Calculated properties

formula; space group; experiment; method; remark; enthalpy of formation [eV per atom]
AgAsSe2; #166; AgAsSe2 (phase not stated): formation enthalpy -54.4 kJ/mol (298 K, EMF); DFT-PBEsol; -; -0.1
L21 Cu2MnAl; -; -; MACE-MPA-0 (a learned potential that was trained on PBE), at its own relaxed structure and not DFT's; -; -0.1
rock-salt PbSe; -; formation enthalpy -23.9 kcal/mol (298 K); PET-MAD (a learned potential that was trained on r2SCAN), at its own relaxed structure and not DFT's; -; -0.7
Y3Sc2Al3O12 garnet; -; -; revPBE+D3; -; -3.4
AgTe; Pnma; -; PBE0; -; -0.1
NdPO4; P21/c; formation enthalpy -1965 kJ/mol (monazite, powder, 298.15 K, high temperature drop solution calorimetry); DFT (r2SCAN); -; -3.3
scheelite LiYF4; -; -; DFT (r2SCAN); -; -4.1
Heusler-type Mn3Si; -; formation enthalpy -137 kJ/mol, or -0.356 eV/atom (298 K); BLYP; -; -0.1
rock-salt HfN; Fm-3m; formation enthalpy -374 kJ/mol (298 K); revPBE+D3; -; -1.8
orthorhombic SiSe2; -; formation enthalpy -180 kJ/mol (298 K, thermochemical tables); RPBE; it relaxed far from the starting structure; -0.5
orthorhombic BiTaO4; -; -; HSE06, corrected for spin-orbit coupling; -; -2.2
BaAg2SnS4; #23; -; DFT (r2SCAN); -; -0.9
chalcopyrite MnGeAs2; -; -; DFT (r2SCAN); -; -0.2
chalcopyrite CuAlSe2; I-42d; -; BEEF-vdW; -; -0.6
Pd2Al; #62; -; vdW-DF3-opt2; -; -0.8
delta-CsSnI3; -; -; r2SCAN0; -; -1.1